mTASK predicts that HfSiC2 in R3m has an onset of strong absorption (10 per μm) of 2.475 eV, a reflectance at 589 nm of 28.18 %, a refractive index at 589 nm of 3.253, an extinction coefficient at 589 nm of 0.174, a refractive index at 193 nm of 2.482 and an extinction coefficient at 193 nm of 1.977.
rMS-RPBEl gives Pd3Cr in I4/mmm a density of states within about 0.2 eV of the Fermi level of 1.159 states/eV per atom, a spin polarisation near the Fermi level of 65.09 % and a largest spin moment on one atom of 3.284 μB.
Measurements on C6H6BrN (P21/m) at ambient pressure find a volume of 11.43 Å³/atom (120 K, diffraction). HSE06+D3(BJ) gives C6H6BrN in P2_1/m (at a pressure of 6 GPa) a volume of 9 Å³/atom.
LDA predicts that ZnAs2 in Pa-3 has a density of states within about 0.4 eV of the Fermi level of 0.523 states/eV per atom.
r2SCAN predicts that GaZn2Cu5 in I4/mmm (+3.6% strain applied along the [110] axis) has a lattice constant a of 3.878 Å, a lattice constant c of 13.19 Å, a density of 8.677 g/cm³, a mean distance to the nearest neighbour of 2.533 Å, a shortest distance from Zn to its first shell of neighbours of 2.533 Å and a longest distance from Zn to its first shell of neighbours of 2.763 Å.
In experiments on unstrained HfSiO4 (amorphous), the band gap is 6.0 eV. HSE06 predicts that HfSiO4 in Cmmm (-2.4% biaxial strain in the (010) plane) has a computed band gap of 3.7 eV.
vdW-DF-C09 predicts that W5Nb4 in I4/mmm has a density of states within about 0.2 eV of the Fermi level of 0.571 states/eV per atom.
HSE06 gives alpha-CdP2 (biaxial ε_∥ = +2%, (100) plane) a longest distance from Cd to its first shell of neighbours of 2.651 Å and a strain normal to the (100) plane of -1.607 %.
v2-sregTM gives CuPdNi2Mn2 in I4mm a computed band gap of 0.0 eV.
DD-r²SCANH predicts that C8H12N4 in P-1 (at a pressure of 0.5 GPa) has a computed smallest direct gap of 7.379 eV.
PBEsol gives Bi4Cd2CaBa in Imma a volume of 30 Å³/atom.
LDA predicts that FeRu3Al12 in Amm2 has a computed band gap of 0.0 eV.